Calculated properties

At the r2SCAN+rVV10 level, Be1 Br3 K1 (space group #71) shows a total magnetic moment per atom of 0.00 μ_B/atom. According to r²SCAN, La2 Lu1 Sn1 (space group #123) has a theoretical density of 7.90 g cm⁻³, an energy relative to competing phases of 92 meV per atom, a cohesion energy of 4.33 eV atom⁻¹ and a total density of states (TDOS) at EF of 0.91 per eV per atom. According to r²SCAN, BaLuZn2Ge2 (space group P-3m1) has a theoretical density of 7.09 g cm⁻³, a cohesion energy of 3.44 eV atom⁻¹ and a total density of states (TDOS) at EF of 0.559 per eV per atom. At the HSE06+D3 level, Bi1 Mg1 Na1 (space group #62) shows a total magnetic moment per atom of 0.00 μ_B/atom. At the r2SCAN+rVV10 level, PbS (space group Cmcm) shows a wavenumber of the lowest optical phonon at the Γ point of 26 1/cm, an ω_max(Γ) with LO–TO splitting of 269 1/cm and a mean polar phonon frequency of 27 1/cm. According to r2SCAN+rVV10, antiperovskite Mg₃BiN has an atomic volume of 16.9 Å³/atom. At the HSE06 level, perite (PbBiO₂Cl) shows a calculated band gap of 3.08 eV. Experimentally, it has an optical gap of 2.45 eV (at an unstated temperature, by diffuse reflectance, on a powder). According to r²SCAN, K1 O1 Tl1 (space group #62) has a mean refractive index change per unit pressure of 26.22 10⁻³ per GPa, a maximum stress-optic coefficient of 22.94 per TPa, a maximum acousto-optic figure of merit M2 for longitudinal waves of 61.34 10⁻¹⁵ s³/kg and a largest Brillouin scattering figure of merit n⁷p²/ρv of 361 10⁻⁹ m² s/kg. According to an independent-particle absorption spectrum (r2SCAN, shifted to HSE06's gap), RbSbS2 (space group C2/c) (gap: HSE06, wavelength: 589, thickness: 500) has a calculated absorption onset relative to the band gap of 0.18 eV and a spread of the absorption onset energy E_onset between polarisations of 0.49 eV. At the r2SCAN+rVV10 level, B2 K2 O6 Sn1 (space group #166) shows a total magnetic moment per atom of 0.00 μ_B/atom. At the r²SCAN level, ordered Ba₀.₅Sr₀.₅Se₀.₅S₀.₅ (space group #160) (temperature: 300, carriers: electrons, doping: 19) shows a μe (AMSET, 300 K, second-best axis) of 27 cm² V⁻¹ s⁻¹, a relative contribution of polar optical phonons to electron scattering in the pure crystal at 300 K of 99 %, an intrinsic electron–polar-phonon scattering rate at 300 K of 154.0 per ps, a μe (n = 10¹⁹ cm⁻³, 300 K, AMSET) of 60 cm² V⁻¹ s⁻¹, an electrical conductivity at an electron concentration of 10¹⁹ cm⁻³ and 300 K (AMSET) of 97 S/cm and a zT_max (n-type, 300 K, assumed κ_lat) of 0.39. At the r²SCAN level, Bi1 F1 O3 Te1 (space group #14) shows a high-frequency dielectric constant ε∞ of 4.64. According to r2SCAN+D4, bismuth tribromide (space group #58) has an E_form of -0.81 eV atom⁻¹. As measured, BiBr3 (P21/c) has a formation enthalpy of -276 kJ/mol (at 298 K). At the r2SCAN+D4 level, As2SO6 (space group P21212) shows an E_form of -1.32 eV atom⁻¹. Experimentally, As2SO6 (phase not stated) has a formation enthalpy of -1194.3 kJ/mol, or -1.3754 eV/atom (298.15 K). At the G0W0@r2SCAN level, Ba2 O6 Te1 Zn1 (space group #225) shows a smallest direct energy gap from single-shot GW with r²SCAN orbitals and eigenvalues of 3.12 eV and a smallest vertical gap minus band gap by single-shot GW on r2SCAN orbitals of 0.00 eV. At the the Bethe-Salpeter equation (on r2SCAN's bands) level, K1 Li1 Te1 (space group #129) shows a Bethe-Salpeter binding energy Eb of the first singlet exciton of 0.261 eV and a first bright exciton energy above S1 of 0.000 meV. According to PBEsol with the coupling to phonons, Ca1 H1 Sn1 (space group #129) has an electronic specific heat coefficient γ of 1.69 mJ/(mol K²). According to r2SCAN+rVV10, silver aluminium sulfide (space group #115) has an E_form of -0.86 eV atom⁻¹. According to GLLB-SC, cadmium germanium phosphide chalcopyrite has a calculated ΔEg (smallest vertical gap minus band gap, GLLB-SC) of 0.00 eV. At the HSE06 level, PbBi2Ta2O9 (space group I4/mmm) shows a calculated smallest valence-to-conduction band separation at the same k-point of 3.95 eV. At the r²SCAN level, Li1 Rh4 Y1 (space group #166) shows an E_form of -0.43 eV atom⁻¹. According to PBEsol, harmonic, ThCr2Si2-type SmCo₂P₂ has a minimum PBEsol ω_opt at Γ (< 0 if imaginary) of 153 1/cm, a GGA-PBEsol frequency of the top Gamma-point phonon excluding the LO shift of 376 1/cm, a PBEsol-calculated frequency of the lowest-lying cell-doubling phonon (negative for an unstable mode) of 108 1/cm, a PBEsol frequency of the most unstable phonon mode (negative, or 0 if no mode is unstable) of 0 1/cm, an upper edge of the PBEsol phonon spectrum of 402 1/cm and a mean vibrational frequency calculated with the PBEsol functional of 240 1/cm. At the r2SCAN+D3 level, H2 I1 Lu3 O3 (space group #160) shows an atomic volume of 14.5 Å³/atom. At the r²SCAN level, PbSnO3 (space group R3c) shows a r2SCAN high-frequency relative permittivity of 5.43. At the HSE06 level, ordered Ba₀.₇₅Ca₀.₂₅Br₂ (space group #215) shows a calculated smallest valence-to-conduction band separation at the same k-point of 5.51 eV. At the HSE06 level, SnSeS (space group P-3m1) shows a calculated band gap of 1.28 eV. Experiment gives SnSeS (alloy, P-3m1) a band gap of 1.59 eV (nanostructure, diffuse reflectance). At the r2SCAN+rVV10 level, Ca1 N1 Pt1 (space group #38) shows an E_form of -0.75 eV atom⁻¹. At the Boltzmann equation in PET-OMat, on a structure that the potential relaxed and DFT didn't level, cobalt arsenic sulfide (space group #31) (temperature: 300) shows an off-diagonal share of the lattice thermal conductivity at 300 K in an MLIP-based BTE calculation of 0.0 %, a four-phonon scattering rate normalized to the total rate for heat-carrying phonons at 300 K (BTE with MLP force constants) of 4 % and a phonon mean-free-path at a normalised accumulated thermal conductivity of 0.5 at 300 K (Peierls–Boltzmann equation, ML interatomic potential) of 69.7 nm. According to r²SCAN, Ta3SnH2 (space group P42/mmc) has a theoretical density of 13.98 g cm⁻³, an energy relative to competing phases of 56 meV per atom, a cohesion energy of 5.42 eV atom⁻¹ and a total density of states (TDOS) at EF of 0.28 per eV per atom. At the r²SCAN level, C2 N4 Pb1 Sr1 (space group #166) shows an E_form of -0.45 eV atom⁻¹. At the r2SCAN+rVV10 level, cubic K₂Sn₂O₃ shows a theoretical density of 4.26 g cm⁻³ and a cohesion energy of 4.11 eV atom⁻¹. In experiments on K2Sn2O3 (rhombohedral, R-3m), the density is 3.98 g/cm³. At the r²SCAN level, Cl6 Na3 Sc1 (space group #148) (temperature: 300) shows a largest principal value of the r2SCAN BTE lattice thermal conductivity tensor at 300 K of 1.00 W/(m K), a minimum principal component of κph(300 K) from the BTE at the r²SCAN level of 0.83 W/(m K), a κL anisotropy (max/min) at 300 K from the r²SCAN phonon BTE of 1.20, a directionally averaged lattice thermal conductivity κl at 300 K for a monoisotopic composition (Peierls–Boltzmann equation, r2SCAN) of 0.94 W/(m K), a r2SCAN average phonon linewidth-to-frequency ratio at 300 K of 7.4 % and an off-diagonal share of κ_lat at 300 K with the r2SCAN meta-GGA of 34 %.